{"compound": "Co2HfSi2", "space_group": "I4/mmm", "method": "HSE06 hybrid DFT", "remark": "without LO-TO splitting", "highest zone-center phonon frequency [cm⁻¹]": 534}
{"compound": "RuSn", "space_group": "Pm-3m", "method": "r2SCAN meta-GGA", "shear modulus (Hill average) [GPa]": 66.31, "Young's modulus (Hill average) [GPa]": 178.4, "elastic constant C11 [GPa]": 326.4, "elastic constant C12 [GPa]": 124.5, "elastic constant C44 [GPa]": 49.74, "Poisson's ratio (Hill average)": 0.345}
{"compound": "intermetallic PtAl3", "space_group": "P6_3/mmc", "method": "r2SCAN meta-GGA", "formation energy [eV per atom]": -0.52}
{"compound": "Li2ZnSc2Se4S", "space_group": "Cm", "method": "PET-OMat-S+D3(BJ) (machine-learned potential)", "volume [Å³ per atom]": 24.1}
{"compound": "Y6Al2CrN3", "space_group": "C2/m", "method": "DFT (PBEsol)", "remark": "not the ground state; doubtful: the cell and its end members may not have kept one structure", "energy of mixing from Y2CrN and Y2AlN in the R-3m structure [meV/atom]": -12.56}
{"compound": "SnSiO4", "space_group": "Cmmm", "system": "at 10 GPa", "method": "SCAN", "volume [Å³ per atom]": 9.5}
{"compound": "Fe5SiAs", "space_group": "P4/mmm", "system": "-1% isotropic strain within the (001) plane", "method": "PBEsol+SOC", "net magnetic moment [μB per atom]": 1.27}
{"compound": "TaIrGe", "space_group": "P-6m2", "method": "DFT (PBEsol)", "formation energy [eV per atom]": -0.54}
{"compound": "In2Te (indium telluride)", "space_group": "C2/m", "method": "HLE17", "density of states within about 0.2 eV of the Fermi level [states/eV per atom]": 0.344}
{"compound": "intermetallic Sr2LaCu", "space_group": "P4mm", "method": "DFT-LDA", "density of states within about 0.2 eV of the Fermi level [states/eV per atom]": 1.302}
{"compound": "ScInS2 (scandium indium sulfide)", "space_group": "P6_3/mmc", "system": "-3% isotropic strain within the (0001) plane", "method": "HSE06 hybrid DFT", "lowest optical phonon at the zone centre (negative if imaginary) [cm⁻¹]": 30.97}
{"compound": "Mg2CdZn2Se5 (magnesium cadmium zinc selenide)", "space_group": "R3m", "method": "LAK", "calculated band gap [eV]": 2.11}
{"compound": "Y3Sc2GaN6 (yttrium scandium gallium nitride)", "space_group": "P3m1", "method": "DFT (PBEsol)", "density [g/cm³]": 5.691, "mean distance to the nearest neighbour [Å]": 2.299, "lattice constant a [Å]": 3.292, "lattice constant c [Å]": 15.87, "mean distance from the Ga site to its 6 nearest neighbours [Å]": 2.225}
{"compound": "antiperovskite AlY3C", "method": "DFT (PBEsol)", "bulk modulus [GPa]": 83}
{"compound": "LaYO3 (lanthanum yttrium oxide)", "space_group": "P-3m1", "method": "r2SCAN meta-GGA", "remark": "without LO-TO splitting", "highest zone-center phonon frequency [cm⁻¹]": 550}
{"compound": "SrScIn", "space_group": "P4/nmm", "method": "rev-vdW-DF2", "volume [Å³ per atom]": 32.0}
{"compound": "BaCa2Pb3S6 (barium calcium lead sulfide)", "space_group": "C2/m", "method": "MACE-MPA-0+D3(BJ) (machine-learned potential)", "formation energy [eV per atom]": -1.43}
{"compound": "intermetallic CaCd3", "space_group": "Pm-3m", "method": "HSE06 hybrid DFT", "formation energy [eV per atom]": -0.22, "observed": "CaCd3 (phase not stated): formation enthalpy -126 kJ/mol"}
{"compound": "AgHfZn4", "space_group": "P6/mmm", "method": "r2SCAN meta-GGA", "density [g/cm³]": 9.523, "mean distance to the nearest neighbour [Å]": 2.615, "lattice constant a [Å]": 4.287, "lattice constant c [Å]": 6.001, "mean distance from the Ag site to its 14 nearest neighbours [Å]": 2.915}
{"compound": "LaPt2Si2 (lanthanum platinum silicide)", "space_group": "I4/mmm", "method": "DFT (PBEsol)", "volume [Å³ per atom]": 17.9}
{"compound": "intermetallic NbRuPdCu", "space_group": "Pmmm", "method": "DFT-LDA", "formation energy [eV per atom]": -0.23}
{"compound": "AlScIn2N4", "space_group": "I4/mmm", "system": "at 8 GPa", "method": "r2SCAN meta-GGA", "remark": "without LO-TO splitting", "highest zone-center phonon frequency [cm⁻¹]": 644}
{"compound": "Au2HgSiSSe3", "space_group": "Cm", "method": "DFT (PBEsol)", "calculated smallest direct gap [eV]": 0.464}
{"compound": "Ca2BN2H", "space_group": "R-3m", "method": "PET-MAD-S 1.6 (machine-learned potential)", "lowest optical phonon at the zone centre (negative if imaginary) [cm⁻¹]": 71.54}
{"compound": "L10 PdMn", "system": "ε_[110] = -1.5%, uniaxial", "method": "HSE06 hybrid DFT", "volume [Å³ per atom]": 15.5, "observed": "unstrained PdMn (P4/mmm): volume 14.84 Å³/atom (diffraction)"}
{"compound": "intermetallic Ta4AlW5", "space_group": "P4/mmm", "system": "(001) plane strained biaxially by +1%, remaining dimensions unchanged", "method": "DFT (PBEsol)", "lowest optical phonon at the zone centre (negative if imaginary) [cm⁻¹]": 46.55}
{"compound": "YCrSi", "space_group": "P4/nmm", "method": "mBEEF", "remark": "not the ground state; doubtful", "volume [Å³ per atom]": 17.9}
{"compound": "MgBaPH", "space_group": "P3m1", "method": "DFT (PBEsol)", "formation energy [eV per atom]": -0.84}
{"compound": "HfSSe", "space_group": "P3m1", "method": "r²SCAN+D3(BJ)", "volume [Å³ per atom]": 23.7}
{"compound": "TaRh2Ni", "space_group": "P4/mmm", "method": "DFT-LDA", "formation energy [eV per atom]": -0.54}
{"compound": "intermetallic Ag2Zn3", "space_group": "R-3m", "method": "vdW-DF-C09", "calculated band gap [eV]": 0.00}
{"compound": "intermetallic Nb2Os", "space_group": "P-3m1", "method": "HSE12s", "lowest optical phonon at the zone centre (negative if imaginary) [cm⁻¹]": 151.7}